Calculated properties

Calculations on cubic HgTe [F-43m, cubic] ((001) in-plane biaxial strain of -2.4%) with Stillinger-Weber (force field) yield a mean atomic volume of 33.1 Å^3/atom. Experiment gives unstrained HgTe (F-43m) a volume of 33.85 Å³/atom (diffraction).

Calculations on orthorhombic ZrSi2C3 [Imm2, orthorhombic] with HSE06 (remark: without LO-TO splitting) yield a maximum zone-center phonon frequency (no LO-TO splitting) of 812 cm^-1.

With r²SCAN, we obtain for trigonal Sc3InY2N6 [P3m1, trigonal] an electron effective mass m* of 0.37 mₑ.

With LDA, we obtain for TiAlH6 [R-3] (on the lattice of CrAlH6) a net spin moment of 0.11 μB per atom.

Calculations on orthorhombic Mg2Pd2Ga [Immm, orthorhombic] with HISS yield a θD from the mean sound velocity of 283.1 K.

Calculations on Ti4Se5 [I4/m] with GFN1-xTB (tight binding) (remark: without LO-TO splitting) yield a maximum zone-center phonon frequency (no LO-TO splitting) of 215 cm^-1.

With OFR2, we obtain for rhombohedral CaIrGaAl [R3m, rhombohedral] a DOS within ~0.2 eV of EF of 0.380 states/eV per atom and a mean magnitude of the group velocity on the Fermi surface of 5.632 10⁵ m/s.

Calculations on tetragonal MnPb2 [I4/mcm, tetragonal] (sheared by +1.5% between the [110] and [001] axes) with r²SCAN yield a DOS within ~0.2 eV of EF of 0.518 states/eV per atom, a largest on-site spin moment of 4.198 Bohr magnetons, a strain energy of 0.315 meV/atom and a stress in shear of 0.284 GPa.

Calculations on CaZn2GaSi [I4mm] with r²SCAN yield a DOS within ~0.2 eV of EF of 0.198 states/eV per atom, a Voigt–Reuss–Hill shear modulus of 53.38 GPa, a modulus of elasticity (Hill average) of 128.6 GPa, an elastic stiffness c11 of 140.2 GPa, an elastic stiffness c12 of 32.70 GPa and an elastic stiffness c13 of 37.29 GPa.

With r²SCAN, we obtain for Cs2PbBr4 [C2/m] (remark: without LO-TO splitting) a maximum zone-center phonon frequency (no LO-TO splitting) of 125 cm^-1.

Calculations on trigonal CdHgZn2Se4 [P3m1, trigonal] (at a pressure of 4 GPa) with HSE06 yield a lattice constant a of 4.081 Å, a c lattice constant of 13.60 Å, a D_calc of 6.432 g/cm3, a ⟨dNN⟩ of 2.487 Å, a minimum first-shell distance around Cd of 2.571 Å and a longest Cd–X distance (X = first-shell neighbor) of 2.583 Å.

Calculations on trigonal La3In2Ge [P-3m1, trigonal] with r²SCAN yield a mean atomic volume of 29.2 Å^3/atom.

With r²SCAN, we obtain for tetragonal LaRh2PtB [P4/mmm, tetragonal] a DOS within ~0.2 eV of EF of 0.193 states/eV per atom, a polarization-averaged intraband plasma energy of 2.545 eV, an intraband plasma frequency ωp (E ∥ ab) of 2.725 eV, an unscreened plasma frequency along c of 2.142 eV, a ρ × λ (directional average) of 51.39 10⁻¹⁶ Ω m² and a ρλ perpendicular to the c-axis of 45.38 10⁻¹⁶ Ω m².

Calculations on tetragonal Mg2YAg3 [P4/mmm, tetragonal] with r²SCAN+SOC yield a mean atomic volume of 19.9 Å^3/atom.

Calculations on orthorhombic Ca2MgPAs [Cmc2_1, orthorhombic] with r²SCAN yield a lattice constant a of 4.220 Å, a unit-cell edge length b of 15.95 Å, a c lattice constant of 7.294 Å, a D_calc of 2.845 g/cm3 and a ⟨dNN⟩ of 2.709 Å.

With r²SCAN, we obtain for tetragonal SrNi2As2 [I4/mmm, tetragonal] ((100) in-plane biaxial strain of -1.5%) a mean atomic volume of 17.8 Å^3/atom.

Calculations on orthorhombic Sr2Cd2In6O12Te [Fmm2, orthorhombic] with PBEsol yield a mean atomic volume of 21.4 Å^3/atom.

Calculations on GaSc2In3N6 [P3m1] with LDA yield a computed direct band gap of 1.375 eV.

Calculations on monoclinic Sn3Ge3S2Se2Te2 [Cm, monoclinic] with optB88-vdW yield a computed direct band gap of 0.446 eV.

With PBEsol, we obtain for orthorhombic In2Ga2AsP3 [Pmm2, orthorhombic] (remark: without LO-TO splitting) a maximum zone-center phonon frequency (no LO-TO splitting) of 347 cm^-1.

Calculations on Li3TaSe3S [Cm] with PBEsol yield a computed direct band gap of 2.433 eV.

With PBEsol on HSE06 bands + SOC, we obtain for 1T-HfS2 a μh in the basal plane at room temperature of 9.298 cm²/Vs, a μh,c (300 K) of 47.53 cm²/Vs, a 300 K average hole mobility in the plane of the applied strain of 9.298 cm²/Vs and a mobility of holes along the normal to the strained plane at room temperature of 47.53 cm²/Vs.

Calculations on cubic YAlF6 [Fm-3m, cubic] ((001) in-plane biaxial strain of +3%) with HSE06+BSE yield an EB of the lowest-lying direct exciton of 2.351 eV, an optical gap (lowest bright exciton) of 7.597 eV and a n_BSE(589 nm) of 1.449.

Calculations on rhombohedral SnSb2Te4 [R-3m, rhombohedral] (-1.5% uniaxial strain parallel to [1-100]) with rVV10 yield a mean atomic volume of 33.9 Å^3/atom. Measurements on unstrained SnSb2Te4 (R-3m) find a volume of 31.94 Å³/atom (diffraction).